Simulation summary

WTiSi2 (Pmc21)
functional: GGA-PBEsol
average DOS within approximately ±0.2 eV of the Fermi level: 0.702 states/eV per atom

LaMnSi2 (Cmcm), +2% biaxial strain in the (010) plane, other dimensions held
functional: GGA-PBE
average DOS within approximately ±0.2 eV of the Fermi level: 0.403 states/eV per atom
spin polarization near E_F: -22.77 %
highest spin magnetic moment among all atomic sites: 2.174 μ_B
expt.: unstrained LaMnSi2 (Cmcm): ordered moment 2.07 μB (for Mn, 2 K, neutron powder diffraction)